Simulation summary

Task: estimate the r²SCAN+rVV10 result for rutile tin dioxide in P42/mnm (+1.5% equibiaxial strain in (100)).
Answer: electron effective mass 0.21 m_e
When unstrained SnO2 (P42/mnm) is measured, the electron mass is 0.3 m_e (density-of-states).

Task: estimate the MACE-MPA-0 (machine-learned potential) result for Co2Ag3Al3 in P4/mmm (external pressure of 5 GPa).
Answer: cell volume per atom 14 A^3/atom

Task: estimate the r²SCAN+D3(BJ)-ATM result for V3Se in I-42m.
Answer: DOS within ~0.4 eV of EF 0.835 states/eV per atom

Task: estimate the SCAN+rVV10 result for bismuth oxytelluride (Bi2O2Te) in I4/mmm ((100) plane strained biaxially by +2.4%, remaining dimensions unchanged).
Answer: DOS within ~0.2 eV of EF 0.054 states/eV per atom, strain-induced change in total energy 11.10 meV per atom and average of the two in-plane principal stresses (tension taken as positive) 3.760 GPa

Q: What does LDA give for TiNbO4 in I-4m2 ([100]–[001] shear strain: +6.75%)?
A: The magnetic moment is 0.1 μ_B/atom.

Task: estimate the HSE06 result for ZrIr7 in Fm-3m (+2% uniaxial strain along [110]).
Answer: calculated energy gap 0.0 eV

Task: estimate the SCAN result for CuCr2S4 in C2/m (remark: not the ground state; doubtful: it includes the strain energy of another functional's geometry).
Answer: ΔE relative to I41/amd 304.8 meV per atom

Task: estimate the evGW0@r²SCAN result for BaCaSnO4 in Cmc21.
Answer: calculated energy gap 4.7 eV

Task: estimate the PET-OMat-S (machine-learned potential) result for Nb6FePd in Pm-3.
Answer: polycrystalline longitudinal sound velocity 5.602 km s⁻¹, aggregate shear-wave velocity VS 2.729 km s⁻¹ and θD from the mean sound velocity 354.2 K

Q: What does MACE-MPA-0 (machine-learned potential) give for InAlB2N4 in P3m1?
A: The cell volume per atom is 9 A^3/atom.

Task: estimate the PBEsol result for Mn2IrNi3Ga2 in P-4m2.
Answer: cell volume per atom 12 A^3/atom

Task: estimate the r2SCAN result for tin monoxide (SnO) in Pmn21 ([001]–[010] shear strain: +1.8%).
Answer: hole effective mass (harmonic mean over directions) 0.718 m_e

Task: estimate the HSE06+D3 result for krypton (Kr) in P63/mmc (-1% axial strain in the [1-100] direction).
Answer: calculated energy gap 8.6 eV
In the lab, unstrained Kr (Fm-3m) shows a band gap of 11.6 eV (exciton series limit in absorption and reflection).

Q: What does PBEsol give for IrPdGe in P4/nmm (+1% biaxial strain in the (100) plane)?
A: The DOS within ~0.2 eV of EF is 0.692 states/eV per atom, the strain-induced change in total energy is 2.200 meV per atom and the average of the two in-plane principal stresses (tension taken as positive) is 2.307 GPa.

Q: What does PBEsol give for Al4GaP5 in I-4 (remark: doubtful)?
A: The electron effective mass is 0.32 m_e.

Q: What does r2SCAN give for FePdNi6 in P4/mmm?
A: The C13 is 173.5 GPa, the C33 is 276.3 GPa, the C44 is 130.0 GPa, the largest on-site spin moment is 3.184 μB, the local orbital moment on the most magnetic species is 0.049 μB and the Poisson's ratio from the Hill-averaged bulk and shear moduli is 0.307.